DFT results

We ran HSE03 on the (110) face of FeRuZrSc [F-43m, cubic] (film thickness 4.5 Å) and found that its work function is 3.69 eV.
We ran PBEsol on the (110) face of Al4AuSc5 [P4/mmm, tetragonal] (film thickness 9.5 Å) and found that its work function is 3.64 eV.
We ran WC on the (010) face of ScNbO4 (scandium niobate) [C2/c, monoclinic] (film thickness 5.2 Å) (remark: doubtful: the cells may differ in a second way, such as a distortion that only some of them made, so their differences needn't come from the stated change) and found that its electron affinity is 2.82 eV.
We ran PBEsol on Rh on the Al site (RhAl) (site 2 of 2) in D022 niobium trialuminide (1 of 27 replaced) and found that its density of states within about 0.4 eV of the Fermi level is 0.358 states/eV per atom.
We ran r²SCAN+SOC on the (10-10) face of Ga3PdLa3Ge2 [P-62m, hexagonal] (film thickness 6.3 Å) and found that its work function is 2.68 eV.
We ran r2SCAN on a neutral Pd-on-Ge antisite defect (PdGe) in Pd2Ge [I4/mmm, tetragonal] (24-atom supercell) and found that its mean outward shift of the defect site's first shell of neighbours is 0.106 Å and its largest shift of a host atom is 0.191 Å.
We ran r2SCAN on the (11-20) face of Ba4SiGe [R-3m, rhombohedral] (film thickness 5.5 Å) and found that its surface energy is 0.44 J/m2.
When the (010) surface of AgTl2CrCl6 [C2/m] (6.9 Å film) is calculated with PBEsol+DMFT, the largest lasting moment of a d shell in the paramagnet is 3.052 μB and the largest instantaneous moment of a d shell is 3.212 μB.
When RhCo3Y2B4C2 [C222, orthorhombic] is calculated with r2SCAN, the mean distance from Co to its 4 nearest neighbours is 2.074 Å.
We ran MS1 on a (110) film of SrTl (about 8 Å thick, with Ba for the outermost Sr) and found that its work function is 2.79 eV.
When Sn on the Ga site (SnGa) (next to 1 In and 3 Se) in GaInSe2 [P-6m2, hexagonal] (1 of 12 replaced) is calculated with r²SCAN+rVV10 (remark: doubtful: it includes the strain energy of another functional's geometry), the substitution energy is 1.39 eV.
When Al4GaPAs4 [Imm2, orthorhombic] is calculated with HSE06, the calculated band gap is 2.10 eV.
We ran rSCAN on a neutral vacant Cu site (VCu) (site 2 of 2) in InCu6Au [P-6m2, hexagonal] (24-atom supercell) and found that its density of states within about 0.4 eV of the Fermi level is 0.272 states/eV per atom.
When the (10-10) face of BiCa [P6_3/mmc, hexagonal] (film thickness 12.6 Å) is calculated with r²SCAN+SOC (remark: doubtful), the density of states within about 0.2 eV of the Fermi level is 0.311 states/eV per atom.
When PdMgSrGe2 [I-4m2, tetragonal] is calculated with MS-B86bl, the density of states within about 0.4 eV of the Fermi level is 0.365 states/eV per atom.
When the (100) face of Ir2TiCaGe [I-4m2, tetragonal] (film thickness 8.1 Å) is calculated with r2SCAN, the surface energy is 1.47 J/m2.
When the (110) face of ZnHgTe2 [I-42d, tetragonal] (film thickness 11.1 Å) is calculated with HSE06, the mean distance to the nearest neighbour is 2.671 Å, the distance between the film's outermost nuclei is 9.564 Å and the shortest distance between two atoms is 2.593 Å.
We ran HSE06 on the (100) face of In3Zn2 [P4/mbm, tetragonal] (film thickness 10.8 Å) and found that its calculated band gap is 0.00 eV.
When an atomically thin sheet of CuTlS [P4/nmm, tetragonal] (1 monolayer) is calculated with HSE06, the calculated band gap is 1.42 eV.
We ran r²SCAN+rVV10 on Ir on the Ru site (IrRu) (8-fold site) in Ru4NbY3 [P4/mmm, tetragonal] (1 of 16 replaced) and found that its substitution energy is -1.22 eV.
When the (001) face of Rh2Ta [Pnma, orthorhombic] (film thickness 16.5 Å) is calculated with HISS (remark: doubtful: it includes the strain energy of another functional's geometry), the surface energy is 2.60 J/m2.
When P on the S site (PS) (site 7 of 7) in W4S7Te [Pm, monoclinic] (1 of 28 replaced) is calculated with HSE06+D3(BJ) (remark: doubtful: it includes the strain energy of another functional's geometry), the substitution energy is 2.13 eV.
When the (100) face of BaH2TeO2F4 [Pmn2_1, orthorhombic] (film thickness 8.2 Å) is calculated with HSE06, the calculated band gap is 6.35 eV. When bulk BaH2TeO2F4 (Pmn21) is measured, the optical gap is 5.9 eV.
We ran r2SCAN on Ba3SrPt2O9 [P-3m1] and found that its lattice constant a is 5.908 Å and its lattice constant c is 7.410 Å.
When a neutral Ni-on-Al antisite (8-fold site) in Ru2NiCuAl2 [P4mm] (24-atom cell, from the pure elements) is calculated with LDA (remark: doubtful: it includes the strain energy of another functional's geometry), the defect formation energy is 1.86 eV.
We ran vdW-DF-C09 on a neutral Ag-on-Sn antisite defect (AgSn) (next to 12 Cu) in Sn3Cu8Ag [C2, monoclinic] (48-atom supercell) and found that its density of states within about 0.4 eV of the Fermi level is 0.272 states/eV per atom.
We ran HSE06 on a neutral vacant Pb site (VPb) (site 2 of 3) in SnPb3Se3Te [P4mm, tetragonal] (32-atom cell, μi = μi(pure element)) (remark: doubtful: it includes the strain energy of another functional's geometry) and found that its defect formation energy is 1.33 eV.
When MnZrHfSi2 [C2/m, monoclinic] is calculated with PBEsol, the density of states within about 0.4 eV of the Fermi level is 0.737 states/eV per atom, the shear modulus (Hill average) is 96.51 GPa, the Young's modulus (Hill average) is 243.7 GPa, the Poisson's ratio (Hill average) is 0.263, the longitudinal speed of sound in a polycrystal is 6.100 km/s and the transverse speed of sound in a polycrystal is 3.462 km/s.
When the (11-20) face of TlBaSb [P6_3mc, hexagonal] (film thickness 9.7 Å) is calculated with HSE06, the electron affinity is 2.46 eV.
When Ge substituting for As (next to 4 In) in In3AlP3As [R3m] (1 in 6) is calculated with PET-MAD-S 1.6+D3(BJ) (machine-learned potential), the substitution energy is 1.47 eV.
We ran r2SCAN on Ba2SiS4 (barium thiosilicate) [P2_1/m, monoclinic] (remark: doubtful) and found that its hole mass (harmonic mean over directions) is 0.788 m_e.
We ran r2SCAN on Cr2WTiN2 [P4mm, tetragonal] and found that its volume is 10.4 Å³/atom.